orthorhombic LaPdInGa (Cmmm), at the lattice parameters of LaNiInGa by GGA-PBEsol -> mean nearest-neighbour distance 2.657 Å, mean distance between the palladium site and the 6 closest atoms 2.670 Å
monoclinic Sc5YN6 (P2/m) by optB88-vdW (remark: doubtful: it includes the strain energy of another functional's geometry) -> ΔEf -2.20 eV/atom
rhombohedral ordered In0.4Ga0.6As (R3m) by GGA-PBEsol -> atomic volume 24.9 Å³/atom
tetragonal cesium lead bromide (I4/mcm) by GGA-PBEsol -> total-energy difference E − E_Pnma 7.84 meV atom⁻¹
hexagonal ordered W0.5Mo0.5SSe (P-6m2), ε_[1-100] = -0.5%, uniaxial by GFN1-xTB (tight binding) (remark: doubtful: it relaxed to a cell whose proportions differ from the given one's by over 8%) -> atomic volume 18.1 Å³/atom
rock salt scandium arsenide, biaxial ε∥ = +2%, (001) plane by r²SCAN -> electronic DOS in a window of about ±0.2 eV centered on the Fermi energy 0.106 states/eV per atom, E(ε) − E(0) 10.31 meV atom⁻¹, avg. in-plane stress (+ = tension) 3.994 GPa
trigonal lanthanum oxide (P-3m1), at the lattice parameters of Y2O3 by GGA-PBEsol -> mean nearest-neighbour distance 2.275 Å, mean distance between the lanthanum site and the 7 closest atoms 2.358 Å
rhombohedral ordered Ga1.5Al0.5O3 (R3) by MACE-MPA-0 (machine-learned potential) -> atomic volume 9.6 Å³/atom
GeSnO4 (F-43m) by BLYP -> conduction-band effective mass 0.28 m_0
tetragonal ordered CsBr0.5I0.5 (P4/mmm), biaxial ε∥ = -1.5%, (001) plane by GW (G0W0@PBE) -> calculated minimum direct band gap 5.840 eV
Sr2ScRuO6 (R-3), on the lattice of Sr2LaRuO6 by AM05 -> maximum local spin moment 1.830 Bohr magnetons; vs lab value: unstrained Sr2ScRuO6 (P21/c): ordered moment 1.97 μB (for Ru, 3 K, neutron powder diffraction)
hexagonal ordered W0.5Mo0.5Co3 (P-6m2) by MS2 -> electronic DOS in a window of about ±0.2 eV centered on the Fermi energy 0.572 states/eV per atom, spin polarization ratio near the Fermi energy 27.40 %, maximum local spin moment 0.829 Bohr magnetons